First-principles data

ordered In0.5Ga0.5N (P3m1) was studied in LDA, where its volume per atom equals 13.2 A^3/atom.
Within LDA, monoclinic MoTe2 is found to have a volume per atom of 24.8 A^3/atom. When MoTe2 (P63/mmc) is measured, the volume is 24.96 Å³/atom (diffraction).
Within PBEsol, KInS2 (R-3m) (-0.75% biaxial strain in the (0001) plane) is found to have a volume per atom of 23.3 A^3/atom. Experimentally, unstrained KInS2 (C2/c) has a volume of 27.91 Å³/atom (diffraction).
Within r2SCAN, ordered Ge0.5Si0.5O2 (P321) is found to have a volume per atom of 16.7 A^3/atom.
Within GFN1-xTB (tight binding), InAl2P3 (P3m1) is found to have a volume per atom of 23.1 A^3/atom.
Within PBE, MnS (Cmc21) (ε_[100] = -2.25%, uniaxial) is found to have a volume per atom of 20.5 A^3/atom. As measured, unstrained MnS (F-43m) has a volume of 21.95 Å³/atom (diffraction).
Within PET-OMAD-S (machine-learned potential), WTi3N4 (P-3m1) is found to have a volume per atom of 9.6 A^3/atom.
Within PBEsol, Mg2HgIn2Pb (Pm) (-1% equibiaxial strain in (010)) is found to have a volume per atom of 23.7 A^3/atom.
CuCo2Ni (R-3m) was studied in PET-OMat-S (machine-learned potential), where its volume per atom equals 11.1 A^3/atom.
Within rev-vdW-DF2, Sn3SSe2 (Immm) is found to have a volume per atom of 27.4 A^3/atom.
Within PBEsol, Sr2ZrCrO6 (P4/mmm) is found to have a volume per atom of 12.6 A^3/atom.
Within PBE, Mn3IrN (P-4m2) (ε_[100] = -1.6%, uniaxial) is found to have a volume per atom of 11.4 A^3/atom. In experiments on unstrained Mn3IrN (Pm-3m), the volume is 11.98 Å³/atom (diffraction).
SnGeO3 (C2/m) (+0.75% equibiaxial strain in (001)) was studied in PET-OMat-S+D3(BJ) (machine-learned potential), where its volume per atom equals 13.7 A^3/atom.
Within GFN1-xTB (tight binding), CoNi3Si8 (Pm-3m) (-0.5% equibiaxial strain in (001)) is found to have a volume per atom of 14.5 A^3/atom.
ordered Sn0.5Ge0.5O (Cm) was studied in rev-vdW-DF2, where its volume per atom equals 16.6 A^3/atom.
Within r2SCAN+D3(BJ), monoclinic HfO2 is found to have a volume per atom of 11.4 A^3/atom. Experiment gives HfO2 (P21/c) a volume of 11.53 Å³/atom (diffraction).
Within PBE, RuCoGeAl (P4mm) is found to have a volume per atom of 12.9 A^3/atom.
Within SevenNet-l3i5 (machine-learned potential), HfMo2N3 (P-3m1) is found to have a volume per atom of 10.9 A^3/atom.
Within non-SCC DFTB (tight binding), orthorhombic tridymite (SiO2) (C2221) (+0.75% equibiaxial strain in (001)) is found to have a volume per atom of 14.1 A^3/atom. Experimentally, unstrained SiO2 (C2221) has a volume of 15.08 Å³/atom (diffraction).
Within PBEsol+D3(BJ), B4N3P (P-6m2) is found to have a volume per atom of 10.2 A^3/atom.
WRh (P4/mmm) was studied in PBE, where its volume per atom equals 14.9 A^3/atom.
Within PBEsol, CdHgPBr (Pmm2) (pressurized to 6 GPa) is found to have a volume per atom of 25.4 A^3/atom.
AlB2N3 (C2/m) (pressurized to 0.5 GPa) was studied in r2SCAN+rVV10, where its volume per atom equals 10.2 A^3/atom.
Within PBEsol, RuIr2NbO8 (Cmm2) is found to have a volume per atom of 10.9 A^3/atom.
Within r2SCAN, GeSb (Pm-3m) is found to have a volume per atom of 22.7 A^3/atom.
Within PET-MAD-S 1.6 (machine-learned potential), hexagonal Co2Ge (P63/mmc) (pressurized to 8 GPa) is found to have a volume per atom of 10.7 A^3/atom.
WMo2Pt6 (C2/m) (ε_[001] = -0.8%, uniaxial) was studied in EAM (force field), where its volume per atom equals 15.6 A^3/atom.
TaNbMoSi6 (P2) was studied in PBE, where its volume per atom equals 14.3 A^3/atom.
NaAuHg (P-6m2) was studied in PBE, where its volume per atom equals 23.1 A^3/atom.
Within MACE-MPA-0 (machine-learned potential), MnCoAsBr (P3m1) (pressurized to 4 GPa) is found to have a volume per atom of 17.9 A^3/atom.
Sn6SiC5 (Cm) was studied in r2SCAN, where its volume per atom equals 18.6 A^3/atom.
TaSi2C3 (Imm2) (+2% equibiaxial strain in (001)) was studied in rev-vdW-DF2, where its volume per atom equals 11.9 A^3/atom.